Calculated properties

* PtNiSi<sub>2</sub> in Pmn2<sub>1</sub>, #31, (010) in-plane biaxial strain of +4.5%: DFT-LDA calculated bandgap 0.00 eV
* BaSrO<sub>4</sub> in I422, #97: HSE06 hybrid DFT calculated bandgap 4.09 eV
* RuFe<sub>6</sub> in C2/m, #12, uniaxially strained by -1.5% along [010]: DFT (PBEsol) calculated bandgap 0.00 eV
* Mg<sub>2</sub>Zn<sub>3</sub>S<sub>4</sub>Se in R3m, #160: r2SCAN meta-GGA calculated bandgap 2.30 eV
* Pb<sub>2</sub>ZnH<sub>6</sub> in I4/mmm, #139: r2SCAN meta-GGA calculated bandgap 0.00 eV
* Zn2SSe in R3m, at 3 GPa: DFT (PBEsol) calculated bandgap 1.38 eV
* TaSbO<sub>5</sub> in Pm, #6: GW (G0W0 from PBE) calculated bandgap 3.28 eV
* Ti2GeO6 in C2: PBE+U calculated bandgap 3.74 eV
* CsKH<sub>6</sub>SnO<sub>6</sub> in R3, #146, +3% biaxial strain parallel to (0001), zero out-of-plane strain: GLLB-SC calculated bandgap 6.92 eV
* InGa<sub>2</sub>AlP<sub>4</sub> in Amm2, #38, (100) in-plane biaxial strain of -3%: DFT (PBEsol) calculated bandgap 0.90 eV
* ThB<sub>12</sub> (thorium dodecaboride) in Fm-3m, #225, at 10 GPa: r²SCAN+rVV10 calculated bandgap 0.00 eV
* cubic CsPbF3 in Pm-3m: LAK calculated bandgap 3.15 eV
* NiPdGe in P4/nmm: DFT (PBEsol) calculated bandgap 0.00 eV
* tetragonal germanium dioxide: HSE06@PBE calculated bandgap 2.96 eV [observed: band gap 4.68 eV (rutile, 10 K, optical absorption)]
* B2 FeCo in Pm-3m: DFT (PBEsol) calculated bandgap 0.00 eV [observed: FeCo (phase not stated): band gap 0 eV (metallic, no gap)]
* 8H-zinc sulfide in P6<sub>3</sub>mc, #186: DFT (PBEsol) calculated bandgap 2.10 eV [observed: band gap 3.83 eV (8H)]